Computed values

DFT-PBE run on yttrium orthoniobate (space group P4/nbm) (remark: doubtful) finished: hole mass (harmonic mean over directions) = 2.392 m_e
DFT-PBEsol run on SnGeSi2O8 (space group Imm2), uniaxial [010] strain of +1.5%, laterally clamped finished: computed smallest direct gap = 2.444 eV
PBE+D3 run on cristobalite-type boron orthophosphate (space group I-4) finished: volume = 10.6 Å³ per atom; vs experiment: volume = 10.38 Å³/atom (diffraction)
SevenNet-l3i5 (machine-learned potential) run on SrHg2SnO5 (space group P3m1) (remark: doubtful: it includes the strain energy of another functional's geometry) finished: formation energy = -0.91 eV per atom
DFT-PBEsol run on Al4W (space group Cm), uniaxial [001] strain of +1%, laterally clamped (remark: doubtful) finished: density of states within about 0.4 eV of the Fermi level = 0.282 states/eV per atom
DFT-PBE run on IrPd3 (space group Pm-3m) finished: Poisson's ratio (Hill average) = 0.325, longitudinal speed of sound in a polycrystal = 4.787 km/s, transverse speed of sound in a polycrystal = 2.438 km/s, elastic Debye temperature = 329.9 K
RPBE run on Na2In2S3 (space group C2/m) (remark: doubtful: it includes the strain energy of another functional's geometry) finished: formation energy = -0.85 eV per atom
PBE+D3(BJ) run on Pt2SSe3 (space group P2/m), -4.5% uniaxial strain along [010] finished: volume = 19.1 Å³ per atom
PW91 run on cadmium(II) selenide, 2D sheet finished: electron affinity = 4.64 eV
DFT-PBEsol run on ReMoNb2SeS7, 2D sheet, in-plane strain: -1.5%, biaxial finished: density of states within about 0.2 eV of the Fermi level = 0.396 states/eV per atom, energy relative to the unstrained cell = 6.862 meV/atom, mean in-plane stress, positive in tension = -2.291 N/m
DFT (LDA) run on Pb4SSeTe2 (space group Pm) (remark: doubtful: it includes the strain energy of another functional's geometry) finished: formation energy = -0.40 eV per atom
DFT-r2SCAN run on Cu2CaO2 (space group I41/amd), -0.8% uniaxial strain parallel to [110] finished: mean transverse strain = 0.221 %
GFN1-xTB (tight binding) run on SnSi2Ge3 (space group C2221) finished: bulk modulus = 75 GPa
DFT-r2SCAN run on ScB4N5 (space group R3m) finished: hole mass (harmonic mean over directions) = 0.709 m_e
DFT-PBE run on TiWO4 (space group Cmmm), +2.4% uniaxial strain parallel to [001] finished: longest distance from O to its first shell of neighbours = 2.042 Å, mean transverse strain = -0.738 %
PBE+D3(BJ) run on gallium orthoniobate (space group P2/m) finished: density = 5.016 g/cm³, mean distance to the nearest neighbour = 1.992 Å, lattice constant a = 4.608 Å, lattice constant b = 3.032 Å, lattice constant c = 5.375 Å, β of the conventional cell = 92.74 °
DFT-PBE run on sodium yttrium tetrafluoride (space group R-3m), uniaxial [0001] strain of +1.5%, laterally clamped finished: energy relative to the unstrained cell = 0.374 meV/atom, uniaxial stress, positive in tension = 0.896 GPa
MACE-MPA-0 (machine-learned potential) run on Al3InSb4 (space group Pmm2) finished: volume = 31.3 Å³ per atom
HSE06+D3(BJ) run on GeSiO4 (space group P21/c) (remark: doubtful: it includes the strain energy of another functional's geometry) finished: energy relative to the Pmn21 order = -7.916 meV/atom
DFT-PBEsol run on NaTiNI (space group R3m) finished: volume = 17.8 Å³ per atom
r²SCAN+rVV10 run on AlN (space group Fm-3m) finished: volume = 8.2 Å³ per atom; vs experiment: AlN (P63mc): volume = 10.43 Å³/atom (diffraction)
MACE-MPA-0 (machine-learned potential) run on PbMoO2S (space group P4/mmm) finished: elastic constant C44 = 27.40 GPa, Poisson's ratio (Hill average) = 0.288, longitudinal speed of sound in a polycrystal = 4.980 km/s, transverse speed of sound in a polycrystal = 2.718 km/s, elastic Debye temperature = 348.4 K
DFT-PBE run on PIN (space group Amm2), biaxial ε_∥ = -2%, (100) plane finished: energy relative to the unstrained cell = 4.757 meV/atom, mean in-plane stress, positive in tension = -2.432 GPa
DFT-PBEsol run on spinel CdIn2O4 (space group Fd-3m) (remark: doubtful) finished: hole mass (harmonic mean over directions) = 3.412 m_e